First-principles data

[r²SCAN] AlGaAsSb(100) in Pmm2, orthorhombic, 10.5 Å slab: CBM depth below vacuum = 4.2 eV
[GGA-PBEsol] Ag6PdMg in Fmmm, orthorhombic: density of electronic states g(E) within roughly 0.4 eV on either side of the Fermi level = 0.321 states/eV per atom
[optB88-vdW] AlPt7Ge2 in I4/mmm, tetragonal, substitutional Sb impurity at the Ge site, 1 out of 6: density of electronic states g(E) within roughly 0.4 eV on either side of the Fermi level = 0.409 states/eV per atom
[mTASK] wolframite-type InVO4 in P2/c, Nb substituting for V, 1 in 4: calculated widest gap in the density of states around EF = 2.728 eV, calculated energy separation between the highest filled and lowest empty states = 2.728 eV
[GGA-PBEsol] In3Rh2Ir(010) in Cmmm, orthorhombic, 6.6 Å slab: surface formation energy = 1.5 J/m^2
[r2SCAN+SOC] InB3N4(11-20) in P3m1, trigonal, 6.9 Å slab: VBM depth below vacuum = 5.0 eV
[B3LYP] Bi2CdK2Rb2 in R-3m, rhombohedral, substitutional Hg impurity at the Cd site, 1 out of 4: calculated widest gap in the density of states around EF = 1.313 eV, calculated energy separation between the highest filled and lowest empty states = 1.313 eV
[DD-r2SCANH] potassium tetrafluoropalladate(II) in P4/mmm, tetragonal, substitutional O impurity at the F site, 1 out of 16: calculated widest gap in the density of states around EF = 6.550 eV, calculated energy separation between the highest filled and lowest empty states = 6.550 eV, net spin magnetisation per cell = 1 μ_B, largest atomic spin magnetic moment = 0.757 μ_B
[HSE] WMoLu2N6 in R3, rhombohedral: mass per unit volume = 9.767 g/cm³, average nearest-neighbor distance = 1.938 angstrom, length of lattice vector a = 5.470 angstrom, c-axis length = 14.05 angstrom, avg. distance from W to its 3 NNs = 1.855 angstrom, avg. distance from Mo to its 3 NNs = 1.836 angstrom
[GGA-PBEsol] palladium diselenide(010) in Pa-3, cubic, 9.0 Å slab: WF = 4.8 eV; vs lab value: PdSe2 (puckered pentagonal layered, Pbca): work function 4.88 eV (film, 20 layers, Kelvin probe force microscopy)
[r2SCAN+D3(BJ)-ATM] selenium(111) in Pm-3m, cubic, 12.9 Å slab: surface formation energy = 0.5 J/m^2; vs lab value: Se (P3121): mean surface energy 0.291 J/m² (sessile drop)
[HSE] V2Ti3ZrSi6 in Pm, monoclinic: density of electronic states g(E) within roughly 0.4 eV on either side of the Fermi level = 0.476 states/eV per atom